At the DFT-PBEsol level, silver tellurite (Ag2TeO3) in C2/m (uniaxial strain ε = -2% along [100]) shows a d_max from Ag to its first coordination shell of 2.447 Å and a mean lateral strain ε_lat of 0.774 %.
At the HSE06@PBE level, Ga2AlN3 in R3 (under biaxial strain of +2.4% in the (0001) plane, other dimensions fixed) shows a calculated electronic band gap of 3.25 eV. When Ga2AlN3 (alloy, P63mc) is measured, the band gap is 4.09 eV (film, photoluminescence peak).
At the DFT-PBE level, HfWMo2N4 in C2/m (+2% biaxial strain parallel to (001)) shows a mean atomic volume of 10.9 A^3/atom.
At the DFT (LDA) level, BaPb3 in R-3m shows a unit-cell parameter a of 7.189 Å, a c of 25.19 Å, a volumetric mass density of 10.06 g/cm³, an average nearest-neighbor distance of 3.331 Å, a d_min(Ba–first shell) of 3.551 Å and a d_max from Ba to its first coordination shell of 3.614 Å. In experiments on BaPb3 (R-3m), a = 7.287, c = 25.77 Å (hR9) and the density is 9.62 g/cm³ (Mg3In type, single crystal, X-ray density, single-crystal X-ray diffraction).
According to DFT-PBE, MnP-type FeAs in Pnma (+2.4% biaxial strain in the (010) plane, other dimensions held) has an average nearest-neighbor distance of 2.373 Å, a d_min(Fe–first shell) of 2.373 Å and a d_max from Fe to its first coordination shell of 2.556 Å.
According to PET-OMAD-S (machine-learned potential), Na2Zn3Te4 in P-43m (remark: without LO-TO splitting) has a highest optical phonon frequency at Γ of 273 cm^-1.
According to DFT (r2SCAN), KHfAsCl2 in P-6m2 has a calculated minimum direct energy gap of 1.145 eV.
At the rev-vdW-DF2 level, PbMgS2 in P-6m2 shows a ΔHf of -0.82 eV per atom.
According to DFT-PBEsol, an isolated sheet of GeCrTe3 has an electron affinity χ of 4.69 eV.
According to hybrid DFT (HSE06), PbZrO2Se in P4/mmm has a calculated minimum direct energy gap of 1.628 eV.
According to DFT (LDA), B2 PdCu in Pm-3m has a ΔHf of -0.10 eV per atom. As measured, it has a formation enthalpy of -0.131 eV/atom.
According to DFT (r2SCAN), 3C-silicon carbide in F-43m has a ΔHf of -0.36 eV per atom. Measurements on it find a formation enthalpy of -65.3 kJ/mol (cubic, beta, 298.15 K).
According to DFT-PBE, hexagonal LiZnSb in P63mc (at 6 GPa) has a mean atomic volume of 18.7 A^3/atom.
At the DFT-PBEsol level, Pb2GeSiO8 in P3m1 shows a ΔHf of -1.08 eV per atom.
According to rev-vdW-DF2, ScNbS4 in P2/m (+0.75% biaxial strain parallel to (100)) has a calculated electronic band gap of 0.00 eV.
At the DFT-PBE level, Na5AlSe2S2 in P21 (remark: doubtful: it includes the strain energy of another functional's geometry) shows a ΔHf of -1.13 eV per atom.
According to PET-OMAD-S (machine-learned potential), Hg5SSe4 in I-4m2 has a mean atomic volume of 28.1 A^3/atom.
According to hybrid DFT (HSE06), an isolated sheet of SnZrBi2Br2 has a calculated electronic band gap of 0.00 eV.
According to MACE-MPA-0 (machine-learned potential), ScBiAl2O6 in R32 (remark: without LO-TO splitting) has a highest optical phonon frequency at Γ of 732 cm^-1.
At the PBEsol+D3 level, In4Se3S in P3m1 shows a calculated minimum direct energy gap of 0.467 eV.
At the DFT (LDA) level, LiSnN in P63mc shows a ΔHf of -0.49 eV per atom.
According to SevenNet-l3i5 (machine-learned potential), Li2HOI in Pnma has a minimum optical phonon frequency ω_min at the Γ point (imaginary modes negative) of 33.02 cm^-1.
At the SevenNet-l3i5 (machine-learned potential) level, Ba2ZrSnO6 in P4/mmm (remark: without LO-TO splitting) shows a highest optical phonon frequency at Γ of 725 cm^-1.
At the rSCAN level, CaMnN2 in P6_3/mmc (opposite spins on successive (0001) layers) shows a net magnetization of 0.00 μ_B/atom.
According to RPBE, alpha-quartz SiO2 in P3221 (remark: doubtful: it includes the strain energy of another functional's geometry) has a ΔHf of -2.68 eV per atom. In the lab, it shows a formation enthalpy of -910.94 kJ/mol, or -3.1471 eV/atom (alpha quartz).
According to MACE-MPA-0 (machine-learned potential), Pt2PdNiSi4 in Pm has a B0 of 163 GPa.
According to PET-OMAD-S (machine-learned potential), TiGaAl in I4_1md (uniaxial strain ε = +1% along [001]) has a mean atomic volume of 15.3 A^3/atom.
At the DFT-PBEsol level, SrCd2As2 in P-3m1 shows a minimum optical phonon frequency ω_min at the Γ point (imaginary modes negative) of 61.63 cm^-1.
According to MACE-MPA-0 (machine-learned potential), Rb4SeS4 in P-43m has a B0 of 13 GPa.
According to vdW-DF-C09, AuCuO4 in Amm2 (4 GPa) has a mean atomic volume of 10.1 A^3/atom.
According to DFT-PBE, SnSi2 in P-3m1 (in the GeSi2 lattice) has a DOS within ~0.2 eV of EF of 0.122 states/eV per atom.
At the DFT-PBE level, L12 TiCo3 shows a net magnetization of 0.67 μ_B/atom.